With HSE, we obtain for the (100) surface of CsCuBr3 (I4/mmm) (7.3 Å film) a calculated band-gap energy of 1.0 eV. In the lab, bulk CsCuBr3 (orthorhombic, face-sharing octahedral dimers, C2221) shows a band gap of 1.8 eV (powder, 300 K, diffuse reflectance UV-Vis). With HSE12s, we obtain for ordered Ba0.5Ca0.5Ni2Ge (P-6m2) a calculated band-gap energy of 0.0 eV.